First-principles data

## Zn4SSeTe2 in Cm, +1.5% uniaxial strain along [010]
HSE06 results
remark: without LO-TO splitting
highest-frequency Γ mode without LO–TO splitting: 292 cm⁻¹

## tetragonal Ta2ScLuO8 in I-4m2
HSE06 results
remark: without LO-TO splitting
highest-frequency Γ mode without LO–TO splitting: 975 cm⁻¹

## rhombohedral Al3Ga2N3P2 in R3m, pressurized to 5 GPa
r2SCAN results
remark: without LO-TO splitting
highest-frequency Γ mode without LO–TO splitting: 755 cm⁻¹

## rhombohedral SnLa2BaO6 in R3, uniaxially strained by -1.5% along [0001]
PBEsol results
remark: without LO-TO splitting
highest-frequency Γ mode without LO–TO splitting: 557 cm⁻¹

## SiH3Br in Pmn21
r2SCAN+D3(BJ) results
remark: without LO-TO splitting
highest-frequency Γ mode without LO–TO splitting: 2276 cm⁻¹

## In4NAs2Bi in I-4
LDA results
remark: without LO-TO splitting
highest-frequency Γ mode without LO–TO splitting: 463 cm⁻¹

## Sr2Fe2OS2H2 in I4/mmm, on the lattice of Sr2Fe2OS2F2
MACE-MPA-0 (machine-learned potential) results
remark: without LO-TO splitting
highest-frequency Γ mode without LO–TO splitting: 836 cm⁻¹

## tetragonal Cd2SSe in I4_1/amd, under biaxial strain of -0.75% in the (001) plane
r2SCAN results
remark: without LO-TO splitting
highest-frequency Γ mode without LO–TO splitting: 237 cm⁻¹

## cubic CuPdYMg in F-43m
LDA results
remark: without LO-TO splitting
highest-frequency Γ mode without LO–TO splitting: 242 cm⁻¹

## Mg5S3SeTe in Imm2, +2.25% shear strain between [100] and [010]
r2SCAN results
remark: without LO-TO splitting
highest-frequency Γ mode without LO–TO splitting: 381 cm⁻¹

## Ag2InBSe4 in I-4
LDA results
remark: without LO-TO splitting
highest-frequency Γ mode without LO–TO splitting: 545 cm⁻¹

## NaNbS2 in P63/mmc
PBEsol results
remark: without LO-TO splitting
highest-frequency Γ mode without LO–TO splitting: 420 cm⁻¹

## trigonal NbLiO3, +1% (11-20) biaxial strain, out-of-plane dimension fixed
HSE06 results
remark: without LO-TO splitting
highest-frequency Γ mode without LO–TO splitting: 908 cm⁻¹
experiment: unstrained NbLiO3 (R-3): highest zone-centre phonon = 738 cm⁻¹ (powder, Raman scattering)

## hexagonal TiTe2 in P6_3mc, under biaxial strain of +4.5% in the (0001) plane
rVV10 results
remark: without LO-TO splitting
highest-frequency Γ mode without LO–TO splitting: 230 cm⁻¹

## trigonal AlGaIn2As4 in P3m1, constrained to the In2GaAlP4 lattice
HSE06 results
remark: without LO-TO splitting
highest-frequency Γ mode without LO–TO splitting: 408 cm⁻¹

## monoclinic Bi5Y3O4 in C2
r2SCAN results
remark: without LO-TO splitting
highest-frequency Γ mode without LO–TO splitting: 684 cm⁻¹

## InN, sheared by +4.5% between the [1-100] and [0001] axes
LDA results
remark: without LO-TO splitting
highest-frequency Γ mode without LO–TO splitting: 578 cm⁻¹
experiment: InN (F-43m): highest zone-centre phonon = 457 cm⁻¹ (film, Raman scattering)

## orthorhombic GaIn3As3Sb in Pmm2, constrained to the In3GaP3Sb lattice
HSE06 results
remark: without LO-TO splitting
highest-frequency Γ mode without LO–TO splitting: 270 cm⁻¹

## cubic In2Mg6N in Fm-3m
LDA results
remark: without LO-TO splitting
highest-frequency Γ mode without LO–TO splitting: 450 cm⁻¹

## cinnabar-type HgO, uniaxially strained by +2.4% along [0001]
r2SCAN+D3(BJ) results
remark: without LO-TO splitting
highest-frequency Γ mode without LO–TO splitting: 600 cm⁻¹

## hexagonal Zr2S in P6_3/mmc
r2SCAN results
remark: without LO-TO splitting
highest-frequency Γ mode without LO–TO splitting: 318 cm⁻¹

## triclinic MoCrTa4Ti4 in P-1, under biaxial strain of -1.2% in the (001) plane
PET-MAD-S 1.6 (machine-learned potential) results
remark: without LO-TO splitting
highest-frequency Γ mode without LO–TO splitting: 262 cm⁻¹

## orthorhombic Ti2LaKO6 in Imm2
PBEsol results
remark: without LO-TO splitting
highest-frequency Γ mode without LO–TO splitting: 803 cm⁻¹

## WP2 in C2/m, +3% biaxial strain in the (100) plane
r2SCAN results
remark: without LO-TO splitting
highest-frequency Γ mode without LO–TO splitting: 474 cm⁻¹
experiment: unstrained WP2 (C2/m): highest zone-centre phonon = 508 cm⁻¹ (single crystal, Raman scattering)

## tetragonal MgCaBa in I4mm, under biaxial strain of +1% in the (110) plane
PET-OMat-S (machine-learned potential) results
remark: without LO-TO splitting
highest-frequency Γ mode without LO–TO splitting: 169 cm⁻¹

## BaLaZn2Si2 in P-3m1, +2% biaxial strain in the (0001) plane, other dimensions held
PBEsol results
remark: without LO-TO splitting
highest-frequency Γ mode without LO–TO splitting: 281 cm⁻¹

## cubic Ga4Sb3P in P-43m, uniaxially strained by -4.5% along [111], zero transverse strain
CHGNet 0.3.0 (machine-learned potential) results
remark: without LO-TO splitting
highest-frequency Γ mode without LO–TO splitting: 280 cm⁻¹

## rhombohedral HgCd3Te4 in R3m, uniaxially strained by +0.75% along [1-100]
r2SCAN results
remark: without LO-TO splitting
highest-frequency Γ mode without LO–TO splitting: 153 cm⁻¹

## trigonal Al3GaP3As in P3m1
r2SCAN results
remark: without LO-TO splitting
highest-frequency Γ mode without LO–TO splitting: 460 cm⁻¹

## Rb2WO2F4 in C2/m, on the lattice of K2WO2F4
r2SCAN+D3(BJ) results
remark: without LO-TO splitting
highest-frequency Γ mode without LO–TO splitting: 893 cm⁻¹

## monoclinic GaCaH5 in P2_1, +3% (001) biaxial strain, out-of-plane dimension fixed
SevenNet-l3i5 (machine-learned potential) results
remark: doubtful: it relaxed to a cell whose proportions differ from the given one's by over 8%; without LO-TO splitting
highest-frequency Γ mode without LO–TO splitting: 1961 cm⁻¹

## orthorhombic SnGe5 in Imm2, under biaxial strain of +1.5% in the (010) plane
PET-MAD-S 1.6 (machine-learned potential) results
remark: without LO-TO splitting
highest-frequency Γ mode without LO–TO splitting: 272 cm⁻¹